Calculated properties

LaCoAl4 (Cmcm) was studied in LDA (remark: doubtful: it includes the strain energy of another functional's geometry), where its E_f equals -0.5 eV atom⁻¹.

Within PBEsol, Ca2Co2CuO5 (Amm2) (-1% biaxial strain in the (001) plane) is found to have a net magnetic moment μ of 0.3 μ_B/atom.

Cs3AuGe4 (Pmmn) (+1.2% biaxial strain in the (001) plane) was studied in r²SCAN, where its m_e* equals 0.70 m_e.

Na2HgGeS4 (I-42m) was studied in PET-OMAD-S+D3(BJ) (machine-learned potential), where its elastic stiffness c11 equals 46.85 GPa, its elastic stiffness c12 equals 42.67 GPa, its elastic stiffness c13 equals 35.33 GPa, its elastic stiffness c33 equals 69.21 GPa and its elastic stiffness c44 equals -37.50 GPa.

Within r²SCAN, Mg6SeS2Te3 (P31m) (+0.5% biaxial strain in the (0001) plane) is found to have an average volume per atom of 29 A^3/atom.

Cs2YScS4 (P-3m1) was studied in r²SCAN, where its K_0 equals 48 GPa.

Within PET-MAD-S 1.6+D3(BJ) (machine-learned potential), BrI (Cmcm) is found to have an average volume per atom of 36 A^3/atom.

Within WC, MnFePtNi9 (P4mm) is found to have a net magnetic moment μ of 1.0 μ_B/atom.

Within r²SCAN, V4InAlC2 (P-6m2) is found to have an E_f of -0.5 eV atom⁻¹.

Within DD-RSH-CAM, TiCl2 (Fmm2) is found to have a computed lowest direct band-gap energy E_dir of 1.574 eV.

Within HSE06, MgHg3S4 (R3m) (+2% uniaxial strain along [1-100], other dimensions held) is found to have a computed band gap of 0.9 eV.

Y4Hf3 (I4/mmm) (+1% biaxial strain in the (001) plane) was studied in PBEsol, where its energy relative to the unstrained structure equals 0.870 meV per atom and its average in-plane normal stress (+ tensile, − compressive) equals 0.677 GPa.

Hf2Ir2Co2InGa (P-4m2) (P-4m2 order with 67% unlike pairs) was studied in HLE17, where its electronic DOS in a window of about ±0.4 eV centered on the Fermi energy equals 0.686 states/eV per atom.

Within r²SCAN, Na2LiCu3C6 (R32) is found to have a computed band gap of 1.7 eV.

RaAgSF (P4/nmm) (+3% uniaxial strain along [001]) was studied in TASK, where its m_e* equals 0.43 m_e.

MgZn3S2Te2 (R3m) was studied in PBEsol, where its m_e* equals 0.13 m_e.

InYPo2 (R-3m) was studied in PET-MAD-S 1.6 (machine-learned potential), where its elastic stiffness c44 equals 23.83 GPa, its Poisson's ratio ν_H in the Hill approximation equals 0.261, its isotropic aggregate V_P equals 2.801 km s⁻¹, its transverse acoustic velocity v_T in polycrystalline form equals 1.592 km s⁻¹ and its Debye characteristic temperature from elastic data equals 158.8 K.

Sc6WO12 (R-3) (at 4.5 GPa) was studied in AK13, where its hole conductivity effective mass (directional harmonic mean) equals 1.420 m_e.

Na2YAsO4 (P2/m) was studied in optB88-vdW (remark: doubtful: it includes the strain energy of another functional's geometry), where its E_f equals -2.2 eV atom⁻¹.

Within B1WC, PbHfS3 (R3c) (-2.4% biaxial strain in the (0001) plane, other dimensions held) is found to have a computed band gap of 1.8 eV.

Within MS-PBEl, Fe3Sn (P63/mmc) is found to have an electronic DOS in a window of about ±0.2 eV centered on the Fermi energy of 0.559 states/eV per atom, a spin polarization P close to the Fermi level of -5.99 % and a maximum local spin moment of 2.412 μ_B. When it is measured, the ordered moment is 2.27 μB (single crystal, for Fe, 2 K, SQUID saturation magnetisation per Fe).

TiNbN2 (P4/mmm) was studied in PBEsol, where its average volume per atom equals 10 A^3/atom.

MgTiAu4 (Cmmm) was studied in PBEsol, where its E_f equals -0.5 eV atom⁻¹.

Within r²SCAN, Ru5Ni4 (I4/mmm) is found to have an E_f of 0.1 eV atom⁻¹.

Within EAM (force field), Co8Pd3 (C2/m) is found to have a K_0 of 176 GPa.

Within PET-OMat-S (machine-learned potential), Ti2RuGe2 (P4/mbm) (remark: without LO-TO splitting) is found to have an ω_max(Γ) of 302 1/cm.

Within PET-MAD-S 1.6 (machine-learned potential), Sc4Te3Se (Cmmm) (+2.4% uniaxial strain along [100]) is found to have an energy relative to the unstrained structure of 2.961 meV per atom and a uniaxial stress σ (positive in tension) of 1.675 GPa.

Within r²SCAN, ZrPdGe2 (P4/nmm) (on the lattice of ZrCoGe2) is found to have an electronic DOS in a window of about ±0.2 eV centered on the Fermi energy of 0.464 states/eV per atom.

ScNi2Pt2Au (Imm2) (+2.4% biaxial strain in the (001) plane) was studied in PBEsol, where its computed band gap equals 0.0 eV.

pyrochlore In2Si2O7 (at 10 GPa) was studied in r²SCAN, where its hole conductivity effective mass (directional harmonic mean) equals 1.579 m_e.

LaCoH6 (R-3m) was studied in PET-OMat-S (machine-learned potential), where its K_0 equals 68 GPa.

Within HSE06+D3, AgC6F5 (Cmcm) is found to have a computed band gap of 4.1 eV.